- AgRh(SO4)2 in C2/m: r2SCAN (remark: has imaginary modes; without LO-TO splitting) highest-frequency Γ mode without LO–TO splitting 1270 cm⁻¹
- Ag3BiS3 in R3c: r2SCAN (remark: without LO-TO splitting) highest-frequency Γ mode without LO–TO splitting 312 cm⁻¹
- LaFe4P12 in Im-3: r2SCAN (remark: without LO-TO splitting) highest-frequency Γ mode without LO–TO splitting 429 cm⁻¹
- In3CrS6 in R3: r2SCAN (remark: without LO-TO splitting) highest-frequency Γ mode without LO–TO splitting 346 cm⁻¹
- Cs2TlFeF6 in Fm-3m: r²SCAN+U (remark: without LO-TO splitting) highest-frequency Γ mode without LO–TO splitting 511 cm⁻¹
- Ti2O(PO4)2·2H2O in P-1: r2SCAN (remark: without LO-TO splitting) highest-frequency Γ mode without LO–TO splitting 3710 cm⁻¹
- ordered SnSe0.25S0.75 in Pm: r²SCAN+rVV10 (remark: without LO-TO splitting) highest-frequency Γ mode without LO–TO splitting 280 cm⁻¹
- Zr2V3Ru in P6_3/mmc: r2SCAN (remark: without LO-TO splitting) highest-frequency Γ mode without LO–TO splitting 322 cm⁻¹
- Mg2NiO3 in Immm: r²SCAN+U (remark: without LO-TO splitting) highest-frequency Γ mode without LO–TO splitting 520 cm⁻¹
- BaBiO3 in Imma: r2SCAN (remark: has imaginary modes; without LO-TO splitting) highest-frequency Γ mode without LO–TO splitting 488 cm⁻¹ [lab value: BaBiO3 (monoclinic distorted perovskite, C2/m): highest zone-centre phonon = 570 cm⁻¹ (Raman scattering)]
- CaAgF3 in Pnma: r2SCAN (remark: without LO-TO splitting) highest-frequency Γ mode without LO–TO splitting 416 cm⁻¹
- KAsO3 in P2_12_12_1: r2SCAN (remark: without LO-TO splitting) highest-frequency Γ mode without LO–TO splitting 954 cm⁻¹
- Ca7GeN6 in Pbcn: r2SCAN (remark: without LO-TO splitting) highest-frequency Γ mode without LO–TO splitting 715 cm⁻¹
- Y2NiRhO6 in P2_1/c: r²SCAN+U (remark: without LO-TO splitting) highest-frequency Γ mode without LO–TO splitting 619 cm⁻¹
- PdGeS in Pca21: r2SCAN (remark: without LO-TO splitting) highest-frequency Γ mode without LO–TO splitting 353 cm⁻¹
- YBO3 in R-3c: r2SCAN (remark: without LO-TO splitting) highest-frequency Γ mode without LO–TO splitting 1242 cm⁻¹
- SrVTeO6 in P312: r2SCAN (remark: without LO-TO splitting) highest-frequency Γ mode without LO–TO splitting 691 cm⁻¹
- PdPt3S8 in R-3m: r²SCAN+rVV10 (remark: without LO-TO splitting) highest-frequency Γ mode without LO–TO splitting 354 cm⁻¹
- B1 KF: r2SCAN (remark: without LO-TO splitting) highest-frequency Γ mode without LO–TO splitting 193 cm⁻¹ [lab value: highest zone-centre phonon = 185.8 cm⁻¹]
- Ca3GaN3 in Cmcm: r2SCAN (remark: without LO-TO splitting) highest-frequency Γ mode without LO–TO splitting 653 cm⁻¹
- Au3NbTe4 in P-43m: r²SCAN+rVV10 (remark: without LO-TO splitting) highest-frequency Γ mode without LO–TO splitting 225 cm⁻¹
- C8H6CdClN3O3S in P2_1: r²SCAN+rVV10 (remark: without LO-TO splitting) highest-frequency Γ mode without LO–TO splitting 3219 cm⁻¹
- BaMg(SeO4)2 in R-3: r2SCAN (remark: without LO-TO splitting) highest-frequency Γ mode without LO–TO splitting 897 cm⁻¹
- AlSbO4 in Cmmm: r2SCAN (remark: without LO-TO splitting) highest-frequency Γ mode without LO–TO splitting 814 cm⁻¹